| Compound | Symmetry | Case | observed | Method | Remark | Result |
|---|---|---|---|---|---|---|
| IrPt2Fe | Pmmm | - | - | r2SCAN | not the ground state | magnetic moment per atom 1.04 μB/atom |
| Ba1 Cd4 La1 | F-43m | - | - | HSE12 | - | calculated electronic band gap 0.00 eV |
| Sc2InGaN4 | P2/m | - | - | HSE06 | - | calculated lowest direct band-gap energy E_dir 3.068 eV |
| As1 Mn2 N1 Sr1 | Cmcm | - | - | PBEsol | - | D_calc 6.371 g/cm³; mean NN distance 2.110 Å; lattice parameter a 3.854 Å; cell length b 10.87 Å; unit cell dimension c 7.130 Å; average distance from the Sr site to its 4 nearest neighbors 2.668 Å |
| Al2 Se5 | I4/m | - | - | SCAN+rVV10 | - | electron band mass 0.68 m_e |
| Fr1 Li1 Po2 Zn1 | I-4m2 | - | - | HISS | - | average volume per atom 34.5 Å3/atom |
| Cd1 Hg1 Mg4 S6 | P3m1 | - | - | MGGAC | - | electron band mass 0.32 m_e |
| MgAg2HfTe4 | I-42m | - | - | optB86b-vdW | - | calculated electronic band gap 1.12 eV |
| tungstenite (WS2) | P6_3/mmc | +3.38% shear strain between [11-20] and [0001] | unstrained WS2 (2H, P63/mmc): band gap = 1.35 eV (bulk) | r²SCAN+D3(BJ) | - | calculated electronic band gap 1.11 eV |
| B6 P5 Sb1 | P31m | - | - | HSE06 | - | electron band mass 0.34 m_e |
| In4NAs3 | Amm2 | -2.25% biaxial strain in the (001) plane | - | MACE-MPA-0 (machine-learned potential) | without LO-TO splitting | highest Γ-point phonon frequency 414 cm⁻¹ |
| Ag4 Ca1 Sb2 | R-3m | - | - | r2SCAN | - | bulk elastic modulus 60 GPa |
| Li2 O3 Ti1 | Imm2 | - | Li2 O3 Ti1 (C2/c): static permittivity = 24.01 (ceramic, microwave frequency, sintered with LiF aid) | PBEsol | - | static relative permittivity 43.2 |
| Co1 Pt1 | Pmma | - | Co1 Pt1 (P4/mmm): formation enthalpy = -25 kJ/mol (thermochemical compilation) | PBEsol | not the ground state | formation energy -0.02 eV atom⁻¹ |
| N6 Nb1 Ta1 Zn4 | C2 | - | - | PBEsol | - | average volume per atom 12.2 Å3/atom |
| C6 Si5 W1 | P3m1 | - | - | PBEsol | - | average volume per atom 10.7 Å3/atom |
| L12 CrPt3 | - | +0.75% biaxial strain in the (001) plane | unstrained CrPt3 (Cu3Au type, Pm-3m): saturation moment per atom = 0.545 μB (0 K, ordered state) | PBEsol | - | magnetic moment per atom 0.65 μB/atom |
| Cd2 O6 P1 Y1 | R-3 | - | - | DD-RSH-CAM | - | calculated electronic band gap 4.85 eV |
| Cd1 Hg1 Te2 | I-42d | - | - | vdW-DF3-opt2 | - | calculated electronic band gap 0.00 eV |
| Ca2ICl3 | Cm | - | - | r²SCAN+rVV10 | - | formation energy referenced to the R-3m phases of CaI2 and CaCl2 15.79 meV per atom |
| Ba1 Cl4 Fr2 | I4/mmm | - | - | HISS | doubtful | reciprocal of the direction-averaged inverse hole effective mass 2.761 m_e |
| Cd3SnTe4 | I-42m | - | - | LDA | - | average volume per atom 35.1 Å3/atom |
| CaMg2La | Fm-3m | - | - | PBEsol | - | bulk elastic modulus 32 GPa |
| ilmenite-type NaNbO3 | R-3 | -2% biaxial strain in the (0001) plane | - | r2SCAN | - | E_strain 9.701 meV per atom; avg. in-plane stress (+ = tension) -6.176 GPa |